Tl2Cu2SnS4 (Ibam)
functional: rVV10
formation energy: -0.35 eV per atom

AlAs (aluminum arsenide)
functional: HSE06+D3
TO phonon at Γ: 376 cm⁻¹
expt.: zone-centre TO phonon = 362 cm⁻¹ (300 K)

CsInCl3 (I4/m)
functional: LDA
theoretical band gap: 1.47 eV
expt.: optical gap = 2.9 eV (charge-ordered distorted double perovskite, 300 K, optical absorbance in diamond anvil cell)

NaLuS2 (sodium lutetium sulfide) (R-3m)
functional: B3LYP
theoretical band gap: 3.81 eV

antifluorite magnesium silicide
functional: r2SCANh
bulk modulus: 59 GPa
expt.: bulk modulus = 57 GPa

Gd3Ga5O12 (Ia-3d)
functional: rev-vdW-DF2
isotropic shear modulus: 79.2 GPa
isotropic Young's modulus: 204 GPa
isotropic Poisson's ratio: 0.287
elastic constant C11: 260 GPa
elastic constant C12: 110 GPa
elastic constant C13: 110 GPa
expt.: shear modulus = 88.41 GPa (garnet, single crystal, 293 K, Hill average of single-crystal constants, adiabatic, ultrasonic pulse), Young's modulus = 222 GPa (garnet), Poisson's ratio = 0.28 (garnet, single crystal), C11 = 285.7 GPa (ultrasonic velocities), C12 = 114 GPa (garnet, single crystal, 298 K)

BaHgS2 (Pmc21)
functional: rVV10
lattice constant a: 4.257 Å
lattice constant b: 14.534 Å
lattice constant c: 7.403 Å
expt.: a = 4.217, b = 14.409, c = 7.335 Å (296 K, diffraction, on the paper's own axes)

LBO (LiB3O5) (Pna21)
functional: B3LYP
theoretical least direct gap: 8.55 eV
expt.: band gap = 7.78 eV (298 K, direct)

CsAg5Te3 (P4_2/mnm)
functional: rev-vdW-DF2
formation energy: -0.27 eV per atom

β-ruthenium tetraphosphide, at the r²SCAN equilibrium geometry
functional: r2SCAN0
theoretical band gap: 2.75 eV
expt.: band gap = 0.64 eV (h, triclinic, powder, 400 to 550 K, thermal gap, twice the resistivity activation energy, resistivity vs temperature)

α-quartz-type GaAsO4 (P3121)
functional: HSEsol
theoretical band gap: 5.51 eV

zinc-blende GaN (F-43m)
functional: AM05
TO phonon at Γ: 535 cm⁻¹
expt.: zone-centre TO phonon = 555 cm⁻¹ (zincblende, 298 K, Raman)

Ag7PbP3S12 (P21/c), on the r2SCAN structure
functional: PBE0
remark: it relaxed far from the starting structure
theoretical band gap: 3.34 eV
expt.: Ag7PbP3S12 (monoclinic): band gap = 2.09 eV

rock-salt SrSe (Fm-3m)
functional: r2SCANh
highest phonon at Γ with LO-TO splitting: 204 cm⁻¹
LO phonon at Γ: 204 cm⁻¹
expt.: zone-centre LO phonon = 201 cm⁻¹

NaCl-type calcium selenide
functional: PBE
lattice constant a: 5.959 Å
expt.: a = 5.91 Å (host lattice for dilute Eu2+ doping)

ThOS (thorium oxysulfide) (P4/nmm)
functional: rVV10
lattice constant a: 4.011 Å
lattice constant c: 6.843 Å
expt.: a = 3.963, c = 6.747 Å (tetragonal)

A15 Ti3Ir
functional: LAK
volume: 16.2 Å³ per atom
expt.: volume = 15.71 Å³/atom (diffraction)

Cs2AgBiBr6 (cesium silver bismuth bromide) (Fm-3m)
functional: revPBE+D3
lattice constant a: 11.363 Å
expt.: a = 11.25 Å (cubic double perovskite, powder X-ray diffraction)

tetragonal thallium monosulfide (I4/mcm)
functional: OFR2
volume: 25.7 Å³ per atom
expt.: volume = 25.76 Å³/atom (diffraction)

pyrite-type nickel disulfide, at the r²SCAN equilibrium geometry
functional: PBEsol with its own U and V
spin moment of Ni: 1.48 μB
expt.: ordered moment = 1.17 μB (for Ni, 4.2 K, neutron powder diffraction)

Eu2W3O12 (C2/c)
functional: PBEsol
magnetic moment: 0.71 μB per atom

TbScO3 (Pnma)
functional: HSE06+D3
remark: 4f levels left out
theoretical least direct gap: 6.41 eV
expt.: TbScO3 (Pnma): band gap = 5.61 eV (film, ellipsometry)

C40 NbSi2 (P6222)
functional: vdW-DF2
volume: 15.7 Å³ per atom
expt.: volume = 14.60 Å³/atom (diffraction)

LiEuPSe4 (Ama2)
functional: BEEF-vdW
remark: in its own antiferromagnetic order
magnetic moment: 0.00 μB per atom